First-principles data

At the PBEsol level, LaPb (001) (space group No. 141) (22.1-Å-thick slab) shows an E_vac − EF of 3.0 eV.

According to LDA, Ti2InN (10-10) (space group No. 194) (7.9-Å-thick slab) has an average DOS within approximately ±0.2 eV of the Fermi level of 0.960 states/eV per atom.

According to AM05, TiNb2Mo3 (space group No. 38) has an average DOS within approximately ±0.2 eV of the Fermi level of 0.987 states/eV per atom.

According to r²SCAN, titanium-site niobium (site 1 of 3) in Ti3TaAl8 (space group No. 38) (1-in-9 replacement) has a substitutional energy of 0.2 eV.

According to GW (G0W0@r2SCAN), a neutral vacancy on the oxygen sublattice (site 7 of 8) in CdZnO2 (space group No. 8) (32 atoms/cell) has a computed maximum gap around the Fermi energy of 1.464 eV and a computed energy gap between occupied and unoccupied states of 1.464 eV.

According to SOGGA11, neutral palladium on the gallium site (next to 3 Ga and 2 Pd) in BaPdGa6 (space group No. 123) (32-atom host supercell, chemical potentials taken from the elemental phases) (remark: doubtful: it includes the strain energy of another functional's geometry) has an E_f of 0.0 eV.

According to r2SCAN+D3(BJ)-ATM, the (11-20) surface of CsLaTe2 (space group R-3m) (7.0 Å film) has a surface energy per unit area of 0.5 J/m^2.

At the rev-vdW-DF2 level, PtTeCl2 (space group No. 2) (remark: doubtful: it includes the strain energy of another functional's geometry) shows an E_f of -0.5 eV/atom.

According to PET-OMat-S (machine-learned potential), SrAu4CuGa2 (space group R-3m) has an E_f of -0.4 eV/atom.

At the r²SCAN level, LaAgGa2Al (100) (space group No. 119) (4.3-Å-thick slab) shows a mean distance to the closest neighbouring atom of 2.677 Å, a separation of the film's two opposite outermost atomic planes of 2.653 Å and a separation of the closest pair of atoms of 2.520 Å.

According to HISS, FeOs2RuAl8 (space group No. 6) has an average DOS within approximately ±0.4 eV of the Fermi level of 0.147 states/eV per atom, a spin polarization near EF of 12.06 % and a largest single-site spin moment (m_max) of 2.696 μ_B.

At the HSE06 level, Ag2HgI4 (space group I-42m) shows a computed band gap of 2.4 eV. Experiment gives Ag2HgI4 (I-4) a band gap of 2.45 eV (nanostructure, diffuse reflectance).

At the PBEsol level, niobium-site hafnium in defect pyrochlore KNbO3 (1-in-8 replacement) shows a substitutional energy of 0.6 eV.

According to PBEsol, CrRh3 (311) (space group No. 221) (5.6-Å-thick slab) has an E_vac − EF of 4.5 eV.

According to vdW-DF, W2P3 (001) (space group No. 12) (7.6-Å-thick slab) has a computed band gap of 0.0 eV.

According to PBEsol, Sc2Te (space group No. 139) has an average volume per atom of 22 Å³ per atom.

At the PET-OMat-S (machine-learned potential) level, neutral chlorine on the sulfur site in Mn2SCl2 (space group No. 12) (30-atom host supercell, chemical potentials taken from the elemental phases) (remark: doubtful: it includes the strain energy of another functional's geometry) shows an E_f of -0.1 eV.

At the LDA level, a (110) film of Rh4Pt5 (about 12 Å thick ({100} on the underlying cubic axes), with Ir for the outermost Pt) shows an average DOS within approximately ±0.2 eV of the Fermi level of 1.591 states/eV per atom.

According to MACE-MPA-0 (machine-learned potential), germanium-site copper (5-fold site) in CaGe2O5 (space group No. 55) (1-in-8 replacement) has a substitutional energy of 4.3 eV.

At the rVV10 level, an isolated sheet of CdAt2 (space group No. 166) (2-layer stack) shows a hole effective mass mh* harmonically averaged over directions of 0.473 m0.

At the rVV10 level, a sheet of SnGeSe2 shows an electron affinity χ of 3.5 eV.

According to r²SCAN, RuIr (001) (space group No. 51) (18.8-Å-thick slab) has a mean distance to the closest neighbouring atom of 2.645 Å, a separation of the film's two opposite outermost atomic planes of 17.01 Å and a separation of the closest pair of atoms of 2.601 Å.

At the rMS-RPBEl level, Ta3VPd4 (space group No. 107) (remark: doubtful: it includes the strain energy of another functional's geometry) shows an E_f of -0.3 eV/atom.

According to r2SCAN+rVV10, silver-site gold in Y2AgSn (space group No. 123) (1-in-8 replacement) has an average DOS within approximately ±0.4 eV of the Fermi level of 0.712 states/eV per atom.